Compound	Space group	Theory	Result	measured
orthorhombic HfNb₃C₄	#65	DFT-r2SCAN	interband ε_2 averaged over 800–2500 nm 18	-
hexagonal ThFe₅	#191	DFT-r2SCAN	volume per atom 15.3 A^3/atom	volume = 15.34 Å³/atom (diffraction)
orthorhombic MoRhIr₂	#40	DFT-r2SCAN	principal EFG component V_zz at the Mo site 2.59 ×10²¹ V/m²; η of the EFG at Mo 0.90; size of the Mo NMR quadrupolar coupling C_Q 1.38 MHz; highest zero-field quadrupole resonance frequency of the Mo nuclei 0.370 MHz; principal EFG component V_zz at the Rh site 0.94 ×10²¹ V/m²; η of the EFG at Rh 0.77	-
Y3PtGe3	C2/m	DFT-r2SCAN	elastic shear modulus 58.5 GPa; Young modulus 146 GPa; Poisson's ratio ν 0.25; density ρ 7.54 g/cc; incompressibility K 96.7 GPa; universal anisotropy index A^U 0.19	-